DFT results

Within HSEsol, K₂AgPtCl₆ in P2₁/c is found to have a largest atomic moment of 0.49 μB and a magnetisation of 0.00 T.

ordered MnI₀.₅Br₀.₅Cl in R3m was studied in r2SCAN+U+rVV10, where its volume equals 26.6 Å³/atom.

MnMoO4 in Cmcm was studied in PBE, where its density equals 4.15 g/cm³ and its cohesive energy equals 5.63 eV/atom. When MnMoO4 (monoclinic, C2/m) is measured, the density is 4.05 g/cm³ (298 K).

CoSO4·H2O in C2/c was studied in r2SCAN+U+rVV10, where its formation energy equals -1.42 eV/atom. Measurements on it find a formation enthalpy of -1199 kJ/mol for CoH2SO5 (298.15 K, compiled experimental value).

La₃CeO₄Cl₄ in P4mm was studied in r2SCAN+D3, where its formation energy equals -3.54 eV/atom.

rubidium chromate (Rb₂CrO₄) in P-3m1 was studied in r2SCAN+U, where its volume equals 19.4 Å³/atom. In the lab, Rb2CrO4 (Pnma) shows a volume of 18.61 Å³/atom (diffraction).

Within r2SCAN, KCuSe4 in P212121 is found to have an energy given off on taking up O2 of 3.14 eV per molecule and a mass that the first step takes up as O2 of 3.0 %.

Ho₃Ta₂B₁₀ in C2/m was studied in PBE, where its volume equals 10.5 Å³/atom.

Within PBE, RhTeBr in F-43m is found to have a computed least direct gap of 0.64 eV.

Within r2SCAN, strontium metasilicate (SrSiO₃) in P2₁/c is found to have a computed least direct gap of 5.34 eV.

RbSbS₂ in P-1 was studied in r2SCAN+rVV10, where its volume equals 29.3 Å³/atom. In the lab, RbSbS2 (P1) shows a volume of 29.52 Å³/atom (diffraction).

Within r2SCAN+U, CaFe₂O₆ in P-31m is found to have a largest atomic moment of 2.63 μB, a magnetisation of 0.00 T and a lead of parallel spins over the best other order of -73.9 meV per magnetic atom.

HgIn₂SeS₃ in Imm2 was studied in r2SCAN+rVV10, where its volume equals 23.9 Å³/atom.

Within r2SCAN, TaMnP in Pnma is found to have a density of 11.16 g/cm³, an energy above competing phases of -57 meV/atom, a cohesive energy of 5.64 eV/atom and a states at Fermi level of 0.49 per eV per atom.

Na₃TlSiO₄ in P-1 was studied in r2SCAN, where its density equals 4.72 g/cm³, its energy above competing phases equals 48 meV/atom and its cohesive energy equals 4.42 eV/atom.

NaBeP in P4/nmm was studied in LAK, where its formation energy equals -0.54 eV/atom.